Simulation summary

DFT (r2SCAN) run on monoclinic Li2ZrO3 [C2/c] finished: formation energy per atom = -2.96 eV atom⁻¹; vs experiment: formation enthalpy = -1777 kJ/mol (298.15 K, isoperibol solution calorimetry)
hybrid DFT (HSE06) run on cubic strontium polonide [Fm-3m] finished: calculated bandgap = 2.25 eV
DFT (r2SCAN) run on Tl3TaO4 [P63] finished: calculated direct band gap = 3.53 eV
Boltzmann equation in r2SCAN+U, with K's mass set to 1 run on KMn3O6 [Cm], temperature: 300, mass of: K, mass: 1.0 (remark: without scattering by spins) finished: average lattice thermal conductivity at room temperature (BTE, r2SCAN+U) with the atomic mass of one element changed = 21.39 W/(m·K), κL along the highest-κL direction with one element's mass modified (BTE, r²SCAN+U, 300 K) = 33.64 W/(m·K), smallest principal value of the lattice thermal conductivity tensor at room temperature from the Boltzmann transport equation with r²SCAN+U and a modified mass for one element = 2.92 W/(m·K), lattice thermal conductivity anisotropy ratio κ_max/κ_min at room temperature (BTE, r2SCAN+U, one element's mass changed) = 11.53, average κL without isotope scattering at room temperature (r2SCAN+U BTE, one element's mass changed) = 21.40 W/(m·K), a-axis lattice thermal conductivity at room temperature (BTE, r2SCAN+U, atomic mass of one element modified) = 27.62 W/(m·K)
r2SCAN+D4 run on Sb4SiSe4 [P-3m1] finished: magnetic moment per atom = 0.00 μ_B/atom
DD-r2SCANH with spin-orbit coupling run on monoclinic HgZn2Se3 [Cc] finished: DD-r2SCANH minimum direct gap minus fundamental gap = 0.00 eV
DFT (r2SCAN) run on ZrB12 [Fm-3m] finished: magnetic moment per atom = 0.00 μ_B/atom
optB86b-vdW run on Y3C [Immm] finished: magnetic moment per atom = 0.00 μ_B/atom
DFT (r2SCAN) run on orthorhombic MgZr2N3 [Immm] finished: formation energy per atom = -1.73 eV atom⁻¹
DFT (r2SCAN) run on tetragonal Li2SrGeTe4 [I-42m] finished: B0 = 28 GPa
r2SCAN with the gap of HSE06, with independent particles run on orthorhombic Ho3NTe3 [Pnma] finished: film k at 193 nm = 2.09, refractive index n of the film at 193 nm = 2.00
hybrid DFT (HSE06) run on orthorhombic Cu2MgIn2S5 [C2221] finished: calculated bandgap = 1.54 eV
r2SCAN+D4 run on rhombohedral Sc2SiI2 [R-3m] finished: magnetic moment per atom = 0.00 μ_B/atom
r2SCAN+rVV10 run on hexagonal Hf2Ge [P63/mmc] finished: volume per atom = 18.6 A^3/atom
DFT (r2SCAN) run on monoclinic Fe4AlGe(010) surface [C2/m] finished: surface energy = 1.90 J/m2
HSEsol run on orthorhombic CdAlSbTe [Pmn21] (remark: without LO-TO splitting) finished: ω_max(Γ) = 335 cm⁻¹
DFT (r2SCAN) run on monoclinic CaLaMgTaO6 [P21] finished: magnetic moment per atom = 0.00 μ_B/atom
DFT (r2SCAN) run on AgAlTe2 [I-42d] finished: phononic thermal conductivity κph parallel to the crystallographic a axis at room temperature from the BTE at the r2SCAN level = 1.66 W/(m·K), lattice contribution to the thermal conductivity along b at room temperature (Boltzmann transport, r2SCAN meta-GGA) = 1.66 W/(m·K), κL,c(300 K) from DFT (r2SCAN) + phonon BTE = 1.58 W/(m·K), r2SCAN BTE mean free path Λ50 at 50% thermal conductivity accumulation at room temperature = 67.5 nm, mean κ_lat at room temperature with no phonon–isotope scattering (r2SCAN phonon BTE) = 1.64 W/(m·K), four-phonon (4ph) share of scattering among the phonons responsible for heat transport at room temperature from the Peierls–Boltzmann equation in r2SCAN = 24.0 %
r2SCAN+rVV10 run on trigonal MgCdSeS [P3m1] finished: formation energy per atom = -1.15 eV atom⁻¹
r2SCAN+rVV10, with independent particles run on monoclinic In4SbS8 [Cm] finished: film k at 193 nm = 1.64, refractive index n of the film at 193 nm = 2.03
hybrid DFT (HSE06) run on cubic Hg2Ni2OF6 [Fd-3m] finished: calculated bandgap = 2.04 eV
DFT (r2SCAN) run on cubic LaPd3Se4(211) surface [Pm-3n] finished: surface energy = 0.67 J/m2
DFT (r2SCAN) run on rhombohedral LuCu4Be [R3m] finished: B0 = 129 GPa
HSE06 with independent particles, at long wavelengths run on pyrite-type SnN2 finished: static-limit birefringence Δn(0) at the HSE06 independent-particle level = 0.000, long-wavelength refractive index (HSE06-IPA) = 2.48